HSE06 predicts that WSeS (P-6m2) has a computed band gap of 1.2 eV. Experiment gives WSeS (P3m1) an optical gap of 1.89 eV (film, 1 layer, 4 K, reflectance contrast and photoluminescence).

r²SCAN+rVV10 predicts that Sr12Na4K2O15 (I4/mmm) has a computed band gap of 2.4 eV.

r2SCAN gives TaHfB2C (R-3m) a computed band gap of 0.0 eV.

r2SCAN gives zinc-blende BeS (F-43m) a computed band gap of 3.6 eV. In the lab, BeS (F-43m) shows a band gap of 5.5 eV.

DD-r²SCANH with spin-orbit coupling gives LuInB2O6 (R-3) a computed band gap of 7.3 eV.

HSE06 predicts that Ba2GeSi3 (Pnma) has a computed band gap of 1.1 eV.

r2SCAN predicts that BeTi3Ge4Sb2 (Cmcm) has a computed band gap of 0.0 eV.

r2SCAN gives RuNi4Y (Cmmm) a computed band gap of 0.0 eV.